| formula | symmetry | system | method | remark | E_vac − E_F [eV] | experiment |
|---|---|---|---|---|---|---|
| PbSn₄ | I4̄m2 | (100)-oriented surface, film 4.7 angstroms in thickness | PBEsol | - | 4.11 | - |
| W2GeSi3 | Amm2 | (010) surface, 9.1 Å film | PBE | - | 4.38 | - |
| LiMnAs | P4/nmm | (100)-oriented surface, film 3.8 angstroms in thickness | PBE | not the ground state | 3.35 | - |
| FeSe | P4/nmm | sheet, 3 layers | LDA | doubtful | 4.46 | FeSe (P4/nmm): work function 5.05 eV (on the (001) face, by laser photoemission, on a cleaved crystal) |